## Sn2CGe (P63mc)
r2SCAN meta-GGA results
density of electronic states g(E) within roughly 0.2 eV on either side of the Fermi level: 0.176 states/eV per atom

## face-centered cubic hafnium
AM05 results
density of electronic states g(E) within roughly 0.2 eV on either side of the Fermi level: 1.426 states/eV per atom
⟨v_F⟩: 4.711 10⁵ m/s
Voigt–Reuss–Hill shear modulus: 48.59 GPa
VRH Young's modulus: 126.8 GPa
second-order elastic constant C11: 146.3 GPa
second-order elastic constant C12: 89.46 GPa
experiment: Hf (P63/mmc): shear modulus 55.8 GPa (single crystal, Hill average of measured single-crystal constants); Hf (hcp, P63/mmc): Young's modulus 138 GPa